Within DFT (PBE), a neutral missing phosphorus atom (7-fold site) in Mn3P2 (C2/m) (in the phosphorus-rich limit, using a cell of 30 atoms) is found to have a formation enthalpy of 2.68 eV.
The (100) facet of HfTiO4 (P21) (film thickness 9.9 Å) was studied in DFT (PBE), where its ionization energy equals 7.29 eV.
Within DFT-LDA, breithauptite (NiSb) (P63/mmc) is found to have an atomic volume of 16.6 Å3/atom. Experiment gives it a volume of 17.28 Å³/atom (diffraction).
A 2D form of MoW3S8 was studied in PET-OMat-S (machine-learned potential), where its E_form equals -0.85 eV per atom.